Q: What does HSE12s give for Ir2Ni (P-3m1) (+0.75% biaxial strain in the (11-20) plane)?
A: The calculated energy gap is 0.00 eV.

Q: What does HSE06+D3 give for C3H9ISn (P21/m, monoclinic)?
A: The calculated energy gap is 5.11 eV.

Task: estimate the DFT-r2SCAN result for PdLi6 (R-3m).
Answer: calculated energy gap 0.00 eV

Q: What does vdW-DF3-opt1 give for Ca2ScBiO6 (Fm-3m, cubic)?
A: The calculated energy gap is 2.23 eV.

Q: What does r2SCAN+D4 give for Al6BSb7 (R3m, rhombohedral)?
A: The calculated energy gap is 0.00 eV.

Q: What does AM05 give for Fe2Pd3Ni (C2/m, monoclinic)?
A: The calculated energy gap is 0.00 eV.

Q: What does DFT-HSE06 give for PdTl6 (P4/mmm)?
A: The calculated energy gap is 0.00 eV.

Task: estimate the DFT-r2SCAN result for InGa6Sb5As2 (R3m, rhombohedral).
Answer: calculated energy gap 0.00 eV

Task: estimate the PBEsol+DMFT result for CoPdNi5 (Imm2, orthorhombic).
Answer: calculated energy gap 0.00 eV

Task: estimate the DFT (LDA) result for TiPt4S4Se6 (P3m1, trigonal).
Answer: calculated energy gap 0.00 eV

Task: estimate the DFT-r2SCAN result for Ti2Ag3 (I4/mmm, tetragonal) (under 5 GPa pressure).
Answer: calculated energy gap 0.00 eV

Task: estimate the HSEsol result for PbTa7O9 (P4/mmm, tetragonal).
Answer: calculated energy gap 0.00 eV

Q: What does DFT-HSE06 give for Zn4SiGe3O12 (Cm, monoclinic) ((010) in-plane biaxial strain of +1%)?
A: The calculated energy gap is 4.72 eV.

Q: What does WC give for SrCa2Cu9 (R-3m, rhombohedral) ((0001) in-plane biaxial strain of -1%)?
A: The calculated energy gap is 0.00 eV.

Task: estimate the AM05 result for HfW2N (P4/nmm, tetragonal) (lattice parameters set to HfTa2N values).
Answer: calculated energy gap 0.00 eV

Q: What does r2SCAN+rVV10 give for BiSnPS6 (R3, rhombohedral) ((0001) in-plane biaxial strain of -1.5%)?
A: The calculated energy gap is 0.79 eV.

Q: What does DFT-HSE06 give for Cs2NaInF6 double perovskite?
A: The calculated energy gap is 7.76 eV.

Q: What does DFT-PBEsol give for TiGa7 (Fm-3m) (+1% biaxial strain in the (001) plane)?
A: The calculated energy gap is 0.00 eV.

Task: estimate the HISS result for NpPd2Ge2 (I4/mmm, tetragonal) (remark: doubtful: it relaxed to a cell whose proportions differ from the given one's by over 8%).
Answer: calculated energy gap 0.00 eV

Q: What does r2SCAN0 give for MgPb3S2SeTe (I4mm) (+1.6% uniaxial strain along [110])?
A: The calculated energy gap is 1.97 eV.

Task: estimate the DFT (LDA) result for MgCu2SiS4 (Pmn21, orthorhombic).
Answer: calculated energy gap 1.63 eV
As measured, it has an optical gap of 3.2 eV (at an unstated temperature, by diffuse reflectance).

Task: estimate the rVV10 result for Zr2Si (I4/mcm) (+1.2% uniaxial strain along [110]).
Answer: calculated energy gap 0.00 eV
Experiment gives unstrained Zr2Si (tetragonal, I4/mcm) a band gap of 0 eV (metallic, no gap).

Task: estimate the DFT-r2SCAN result for Bi6O8S (R-3, rhombohedral).
Answer: calculated energy gap 2.36 eV

Task: estimate the DFT-HSE06 result for RbTlCu2H4 (F-43m, cubic).
Answer: calculated energy gap 2.35 eV